With DFT (PBEsol), we obtain for Mo₂V₃ (I4/mmm) a lowest optical phonon at the zone centre (negative if imaginary) of 96.48 cm⁻¹, a resistivity from phonons at 300 K (in the basal plane) of 9.146 μΩ cm, a resistivity from phonons at 300 K (along c) of 12.94 μΩ cm, an electron-phonon coupling constant λ of 0.636 and an electrons' mean free path at 300 K of 6.532 nm.

With DFT (PBEsol), we obtain for CrB-type BTa (+0.75% strain applied along the [001] axis) a density of states within about 0.2 eV of the Fermi level of 0.208 states/eV per atom, a mean Fermi velocity of 6.579 10⁵ m/s, an energy relative to the unstrained cell of 0.916 meV/atom and a uniaxial stress, positive in tension of 3.686 GPa.

With HSE06 hybrid DFT, we obtain for IrPt (Pmma) a density of states within about 0.2 eV of the Fermi level of 1.107 states/eV per atom.

Calculations on AlAuSSe (Pma2) with optB88-vdW yield a formation energy of -0.74 eV per atom.

Calculations on IrTi (Cmmm) with DFT-LDA yield a density of states within about 0.2 eV of the Fermi level of 0.798 states/eV per atom and a mean Fermi velocity of 3.591 10⁵ m/s.

Calculations on scheelite CaO₄W (strained +2.25% in shear between [110] and [001]) with GLLB-SC yield a theoretical band gap of 6.70 eV.

Calculations on BiIn₂O₈P (Immm) with r2SCAN meta-GGA yield a highest zone-centre vibration of the computed cell of 780.7 cm⁻¹.

With DFT (PBEsol), we obtain for CFeMgNi₂ (P4/mmm) (-0.5% strain applied along the [100] axis) a lowest optical phonon at the zone centre (negative if imaginary) of 110.1 cm⁻¹.

With optB86b-vdW, we obtain for AlFe₄GaPt₄ (P2/m) (remark: doubtful: it includes the strain energy of another functional's geometry) a formation energy of -0.34 eV per atom.

Calculations on Au2Ag2In3Sn5 (Fmm2) with WC yield a density of states within about 0.4 eV of the Fermi level of 0.400 states/eV per atom.

With HSE06 hybrid DFT, we obtain for AuCu₂Ir (R3m) a theoretical band gap of 0.00 eV.

Calculations on ordered InP₀.₂As₀.₈ (R3m) with DFT (PBEsol) yield an elastic constant C44 of 24.03 GPa, a Poisson's ratio (Hill average) of 0.295, a Vickers hardness (empirical estimate) of 4.128 GPa, a longitudinal speed of sound in a polycrystal of 4.157 km/s, a transverse speed of sound in a polycrystal of 2.242 km/s and an elastic Debye temperature of 246.5 K.

Calculations on LiNbO3-type MgO₃Ti with r2SCAN meta-GGA yield an elastic Debye temperature of 746.3 K. In the lab, MgO3Ti (R-3) shows a Debye temperature of 687 K (from elastic constants, from the density and sound velocities measured by Liebermann).

With HSE06 hybrid DFT, we obtain for MnP-type GeNi (-2% biaxial strain parallel to (001)) a volume of 12.9 Å³ per atom. When unstrained GeNi (Pnma) is measured, the volume is 13.40 Å³/atom (diffraction).

With DFT (PBEsol), we obtain for Ba4Zn (I4/mmm) an elastic constant C33 of 17.68 GPa, an elastic constant C44 of 8.46 GPa, a Poisson's ratio (Hill average) of 0.237, a longitudinal speed of sound in a polycrystal of 2.230 km/s, a transverse speed of sound in a polycrystal of 1.309 km/s and an elastic Debye temperature of 119.6 K.

Calculations on AlLi₂Pd (F4̄3m) (keeping the Li₂AgAl lattice) with HSE06 hybrid DFT yield a density of states within about 0.2 eV of the Fermi level of 0.342 states/eV per atom and a mean Fermi velocity of 9.524 10⁵ m/s.